Compound	Space group	Case	Theory	Remark	Volume [Å³ per atom]	measured
LiTlO	Pmmn, no. 59	-	PBEsol	-	16	-
MgZrCoIn	F-43m, no. 216	-	LDA	-	16	-
ordered RbKZnSi0.5Ge0.5	Cm, no. 8	Cm order with 50% unlike pairs	r2SCAN	-	33	-
CoAuInSb	P2/m, no. 10	Pm order with 67% unlike pairs	PBEsol	-	19	-
uranium dodecaboride	Fm-3m, no. 225	-	r2SCAN	-	8	volume 8.01 Å³/atom (diffraction)
AgSn2Se3	Immm	-2% biaxial strain in the (001) plane	SevenNet-0 (machine-learned potential)	-	25	-
sodium tetrathioarsenate	I-43m, no. 217	-	PBEsol	-	21	-
Ru6AlSi	P4/mmm, no. 123	-	r2SCAN	-	13	-
GaAl2BN4	P2/m	-	PET-OMat-S (machine-learned potential)	-	8	-
C5H10N10O2	P-1, no. 2	at 0.5 GPa	r²SCAN+D3(BJ)-ATM	-	10	C5H10N10O2 (P-1) at ambient pressure: volume 10.41 Å³/atom (100 K, diffraction)
WCd6	Fm-3m, no. 225	-	optB88-vdW	-	22	-
Ru3AlCo3	R3m, no. 160	-3.6% uniaxial strain along [0001]	SevenNet-0 (machine-learned potential)	not the ground state	12	-
Pt5PbP	P4/mmm, no. 123	-	PET-OMat-S (machine-learned potential)	-	17	-
AsSb2Te4	R-3m, no. 166	-	rev-vdW-DF2	-	30	-
cubic titanium disulphide	-	-	WC	-	19	TiS2 (C2/m): volume 39.12 Å³/atom (diffraction)
SrMoS4	I41/amd, no. 141	+3% biaxial strain in the (001) plane	HSE06	-	31	-